DFT results

compound	symmetry	system	method	result	observed
wurtzite aluminum nitride	P6₃mc	-	DFT (PBEsol)	shear modulus (Hill average) 119.0 GPa; Young's modulus (Hill average) 298.2 GPa; energy relative to the zinc blende structure -22.26 meV/atom; Poisson's ratio (Hill average) 0.252; Vickers hardness (empirical estimate) 17.98 GPa	shear modulus = 130 GPa, Young's modulus = 300 GPa (technical ceramic, density 3.0 g/cm3), Poisson's ratio = 0.24 (ceramic), Vickers hardness = 12 GPa (ceramic, hot-pressed)
MnZn₂O₃	Cm	-	rigid-ion Morse (force field)	shear modulus (Hill average) 30.44 GPa; Young's modulus (Hill average) 84.57 GPa; highest zone-centre vibration of the computed cell 635.0 cm⁻¹; Poisson's ratio (Hill average) 0.389; longitudinal speed of sound in a polycrystal 5.657 km/s; transverse speed of sound in a polycrystal 2.412 km/s	-
BaLaAg₁₀	Pmmm	-	PBEsol+D3(BJ)	density of states within about 0.4 eV of the Fermi level 0.469 states/eV per atom	-
MgZn₅O₆	R3	(10-10) plane strained biaxially by -1.5%	DFT (PBEsol)	hole mass (harmonic mean over directions) 0.585 m_e; energy relative to the unstrained cell 3.017 meV/atom; mean in-plane stress, positive in tension -2.515 GPa	-
CuAu-type InGaAs₂	-	(001) plane strained biaxially by +1.5%	r2SCAN meta-GGA	calculated smallest direct gap 0.231 eV	Ga0.5In0.5As (alloy, F-43m): band gap = 0.72 eV (polycrystal, 300 K, direct, n = 5e16 to 2.5e18 cm-3, photoconductivity)
indium(I) bromide (InBr)	-	atomically thin sheet	PW91	ionization energy 4.93 eV	-
thallium lead iodide (TlPbI₃)	Pm-3m	-	DFT-LDA	hole mass (harmonic mean over directions) 0.087 m_e	-
NiSe	P4/nmm	-	rev-vdW-DF2	calculated band gap 0.00 eV	-
WMoTe₄	-	atomically thin sheet, +1% in-plane biaxial strain	PBE0@PBE	calculated smallest direct gap 2.259 eV	-
La₃Pt₃Sb₄	I-43d	-	r2SCAN meta-GGA	density 9.736 g/cm³; mean distance to the nearest neighbour 2.881 Å; lattice constant a 10.05 Å; mean distance from the Sb site to its 3 nearest neighbours 2.797 Å	-
YSc2In2N5	Immm	+0.8% biaxial strain in the (001) plane	DFT (PBE)	electron effective mass 0.15 electron masses	-
Zr2CS MAX phase	P63/mmc	+1.2% biaxial strain in the (11-20) plane	DFT (PBEsol)	volume 15.3 Å³ per atom	unstrained Zr2CS (P63/mmc): volume = 15.12 Å³/atom (diffraction)
Au2In	P63/mmc	-	DFT (PBE)	density of states within about 0.2 eV of the Fermi level 0.286 states/eV per atom	-
ZrWHf2N4	P-3m1	on the lattice of ZrWMo2N4	revTPSS	density of states within about 0.2 eV of the Fermi level 0.403 states/eV per atom	-
cesium hexabromostannate (Cs₂SnBr₆)	Fm-3m	at the lattice parameters of Cs₂SnI₆	WC	calculated smallest direct gap 1.751 eV	-
Co₆PtNi	P4/mmm	-	DFT (PBEsol)	formation energy -0.01 eV per atom	-
Ba₂TiSnO₆	Fm-3m	(110) plane strained biaxially by +2.25%	rigid-ion Morse (force field)	energy relative to the unstrained cell 13.12 meV/atom; mean in-plane stress, positive in tension 6.730 GPa	-
Ca₂BiTaO₆	I4/m	-	HSE06@PBE	calculated band gap 3.74 eV	-
cinnabar-type mercuric oxide	-	biaxially strained by +1.5% in the (0001) plane, cell otherwise fixed	PBEsol+D3(BJ)	calculated band gap 1.25 eV	unstrained HgO (Pnma): band gap = 2.2 eV (at an unstated temperature)
barium manganite (BaMnO₃)	P6₃cm	+0.5% uniaxial deformation along [0001]	MACE-MPA-0 (machine-learned potential)	energy relative to the unstrained cell 0.241 meV/atom; uniaxial stress, positive in tension 1.056 GPa	-
silver arsenide (Ag₃As)	Pmm2	-	r2SCAN meta-GGA	lattice constant a 2.988 Å; lattice constant b 4.693 Å; lattice constant c 5.106 Å; density 9.243 g/cm³; mean distance to the nearest neighbour 2.873 Å; shortest distance from As to its first shell of neighbours 2.864 Å	-
In₂SeS	P-6m2	(0001) plane strained biaxially by +1.6%	HSE06@PBE	calculated smallest direct gap 0.896 eV	-
HZO (HfZrO₄)	P-4m2	biaxially strained by -3% in the (001) plane, cell otherwise fixed	PET-OMat-S (machine-learned potential)	energy relative to the unstrained cell 39.21 meV/atom; mean in-plane stress, positive in tension -19.54 GPa	-
MnZnCr₄O₈	I-4m2	-	PBE+U	lattice constant a 6.046 Å; lattice constant c 8.502 Å	-